Simulation summary

- tetragonal Sr₂RuNbO₆ [#87]: r2SCAN computed energy gap 0.00 eV
- 2H-WSSe: optB88-vdW computed energy gap 0.96 eV; vs experiment: WSSe (P3m1): optical gap 1.84 eV (film, 1 layer, photoluminescence band centre)
- CdSn3O4 [P4mm]: optB88-vdW computed energy gap 0.87 eV
- CdZn3O4 [Amm2]: LDA computed energy gap 0.28 eV; vs experiment: CdZn3O4 (alloy, P63mc): band gap 2.46 eV (film, near-band-edge luminescence)